DFT results

PBEsol run on BaClO3V (space group Pnma, orthorhombic), fluorine at the oxygen position (2-fold site), 1 of 24 replaced (remark: doubtful: the cell isn't fully relaxed) finished: energy of substitution = -0.27 eV
r²SCAN+SOC run on C2Hf8N3 (space group C2/m, monoclinic), neutral nitrogen vacancy (site 1 of 2), 26 atoms per supercell, pure elements as reference (remark: doubtful: it includes the strain energy of another functional's geometry) finished: formation enthalpy = 3.51 eV
PBEsol run on Mo-Rh-Co compound Mo2Rh5Co (space group Amm2, orthorhombic), neutral nitrogen interstitial, 32-atom simulation cell (remark: doubtful) finished: net μ_spin per cell = 1.454 μ_B
MS-PBEl run on C6MoSi5 (space group P3m1, trigonal), gallium at the silicon position (site 4 of 5), 1 of 20 replaced (remark: doubtful: it includes the strain energy of another functional's geometry) finished: energy of substitution = 2.05 eV
PBEsol run on Ag2SnSe2Te (space group Cmc21), (010) surface, 7.5 Å film finished: E_vac − E_CBM = 4.40 eV
SevenNet-0 (machine-learned potential) run on Mo-Ni-Cu compound MoNiCu (space group P-6m2, hexagonal) finished: shear modulus (VRH average) = 60.61 GPa, E_Hill = 165.8 GPa, C11 = 269.2 GPa, C12 = 155.9 GPa, C13 = 157.2 GPa, C33 = 446.7 GPa
r²SCAN run on gallium tantalate (GaTaO4) (space group Pnc2, orthorhombic) finished: calculated band gap = 3.98 eV [experimental value: GaTaO4 (P2/c): band gap = 4.61 eV (powder, diffuse reflectance)]
r²SCAN run on trichromium silicide (Cr3Si) (space group Pm-3n, cubic), magnesium at the silicon position, 1 of 8 replaced finished: density of states within about 0.4 eV of the Fermi energy = 0.646 states/eV per atom
BEEF-vdW run on Rb2CaBr4 (rubidium calcium bromide) (space group C2/m, monoclinic), tellurium at the bromine position (next to 2 Ca), 1 of 20 replaced finished: net μ_spin per cell = 1.01 μ_B, max. atomic spin moment m_s = 0.426 μ_B
HSE06 run on Mg-Zr-Ti compound MgZr3Ti2 (space group P4/mmm, tetragonal), (110) surface, film 6.4 angstroms in thickness finished: work function φ = 3.65 eV
mTASK run on MgZn5Se2Te4 (space group P3m1), neutral Mg-on-Se antisite (site 2 of 2), 36-atom cell finished: net μ_spin per cell = 2 μ_B, max. atomic spin moment m_s = 0.204 μ_B
EV93 run on corundum-type titanium(III) oxide (space group R-3c, rhombohedral) (remark: doubtful: the average over energy may be far from the value at the Fermi level itself, and can even change the other way) finished: density of states within about 0.4 eV of the Fermi energy = 0.574 states/eV per atom